DFT results

- Mg2Zr3N5 in C2/m: r2SCAN+rVV10 1064 nm reflectivity contrast between light polarizations 64 points
- HfW2O8 in P213: r2SCAN+U calculated density 5.80 g/cm^3, energy above the convex hull of competing phases 48 meV/atom
- LaZnGaAs2O in P-4m2, temperature: 300: Boltzmann equation in PET-MAD, on a structure that the potential relaxed and DFT didn't mean lattice thermal conductivity κ_L at 300 K (BTE, machine learning potential) 2.48 W/(m K), highest principal lattice thermal conductivity at 300 K from the Peierls–Boltzmann equation with a machine-learned force field 3.44 W/(m K), κ_L along the lowest-κ direction at 300 K (MLIP, BTE) 0.56 W/(m K), lattice thermal conductivity anisotropy ratio κ_max/κ_min at 300 K (BTE, machine-learned potential) 6.08, isotropic average of κ_l at 300 K in the absence of isotopic disorder (MLFF-based Boltzmann transport calculation) 2.49 W/(m K), average fractional linewidth Γ/ω at T = 300 K from the phonon BTE with an ML potential 4.16 %
- Sc2SiI2 in R-3m: HSE06+D3 (remark: without spin-orbit coupling) theoretical E_g 0.12 eV
- alpha-MoO3: r2SCAN formation energy -2.04 eV atom⁻¹ [measured: formation enthalpy = -180.3 kcal/mol (orthorhombic MoO3 type, 298 K)]
- monoclinic CuO in C2/c: Boltzmann equation in r2SCAN+U wave-like tunneling fraction of the lattice thermal conductivity at 300 K from the Boltzmann transport equation with r2SCAN+U 0.39 %, r2SCAN+U BTE mode-averaged phonon linewidth normalized by frequency at 300 K 0.87 %
- zinc-blende MgSe in F-43m, temperature: 300, mass of: Mg, mass: 79.0: Boltzmann equation in r2SCAN+rVV10, with Mg's mass set to 79 off-diagonal share of the phonon thermal conductivity at 300 K from r2SCAN Boltzmann transport with one atomic species assigned a different mass 0.81 %, four-phonon contribution to the total scattering rate of heat-carrying phonons at 300 K with one element's mass modified (BTE, r2SCAN) 13.7 %, mean free path above which phonons carry half of the heat at 300 K (Boltzmann transport equation, r²SCAN, altered mass for one element) 62.4 nm, κ_L along a at 300 K (BTE, r2SCAN, one element's mass modified) 16.01 W/(m K), r2SCAN lattice thermal conductivity κ_lat in the b direction at 300 K from the Boltzmann transport equation with one element's mass altered 16.01 W/(m K), κ_ph ∥ c (300 K, phonon BTE, DFT-r2SCAN, modified mass for one element) 16.01 W/(m K)
- K2Cu2(SeO3)3 in C2/m, temperature: 300: Boltzmann equation in r2SCAN+U (remark: without scattering by spins) average lattice thermal conductivity at 300 K (r2SCAN+U) 1.44 W/(m K), smallest principal value of the lattice thermal conductivity tensor at 300 K from the Boltzmann transport equation with r²SCAN+U 0.69 W/(m K), ratio of κ_ph along the most conductive direction to that along the least conductive (300 K, Boltzmann equation, r²SCAN+U) 3.82
- FeTiTaO6 in P42nm: r2SCAN+U shear modulus 109 GPa, modulus of elasticity 281 GPa
- Tm2CdO2Cl4 in P-4m2: r2SCAN+D4 calculated density 5.51 g/cm^3, energy above the convex hull of competing phases 81 meV/atom
- O'3-NaNiO2 in C2/m, temperature: 300: Boltzmann equation in r2SCAN+U mean fractional phonon linewidth ⟨Γ/ω⟩ at T = 300 K from r²SCAN+U 1.6 %, wave-like tunneling fraction of the lattice thermal conductivity at 300 K from the Boltzmann transport equation with r2SCAN+U 1.24 %
- Mg4PtCu in I422, spin-orbit: if heavy: Ziman's formula (on r2SCAN's electron-phonon coupling, with PBEsol's spin-orbit correction) r2SCAN phonon-limited temperature coefficient of resistivity α at 300 K with any correction for spin-orbit coupling 0.365 % per K
- Ra3Bi4O12 in Im-3m: r2SCAN magnetic moment 0.00 μB per atom
- Pb5Po2Te2 in P4/nmm: r2SCAN hyperbolic bandwidth 0.00 eV, chroma 1, CIELAB L* 88, colour coordinate a* -1, b* component in CIE L*a*b* color space -1, smallest principal value of ħω_p 1.74 eV
- PdAuAl2 in Fm-3m: G0W0@r2SCAN inelastic lifetime τ of 2 eV electrons in the G0W0 approximation 23.4 fs, G0W0 electron inelastic mean free path at 2 eV 21.5 nm, G0W0 electron inelastic mean free path at 5 eV 4.0 nm, τ_h at 2 eV (G₀W₀) 11.9 fs, inelastic scattering length of holes at 2 eV in the G0W0 approximation 7.4 nm
- α-Zn3V2O8: r2SCAN calculated density 4.91 g/cm^3, energy above the convex hull of competing phases 0 meV/atom, cohesion energy 4.96 eV atom⁻¹ [measured: density = 5000 kg/m³, or 5 g/cm³]
- L21 Ru2TiSn: r2SCAN+rVV10 K_0 232 GPa
- CaTiO3 in R3c: DD-r2SCANH theoretical E_g 4.93 eV [measured: CaTiO3 (Pnma): band gap = 3.4 eV (single crystal)]
- LiTiWO4 in P4122: r2SCANh theoretical E_g 0.00 eV
- Fe2O3 in C2/m: HSE06 atomic volume 11.8 Å3/atom [measured: Fe2O3 (R-3c): volume = 10.06 Å³/atom (diffraction)]
- RaHg2Po3 in Cmcm: r2SCAN+D4 calculated density 9.59 g/cm^3, energy above the convex hull of competing phases 49 meV/atom, N(E_F) 0.10 per eV per atom
- γ-TeO2, wavelength: 193: HSE06 with independent particles, at long wavelengths static refractive index (HSE06, independent-particle approximation) 2.01, static birefringence Δn (HSE06, IPA) 0.073 [measured: TeO2 (P41212): refractive index = 2.26 (at 633 nm); TeO2 (tellurite, Pbca): size of the birefringence = 0.35 (single crystal, at 671 nm)]
- Fe2GeS4 in P-42m: r2SCAN shear modulus 30 GPa, modulus of elasticity 74 GPa
- CuInGe2N4 in I-4, (101) slab: r2SCAN+rVV10 specific surface energy 1.98 J/m^2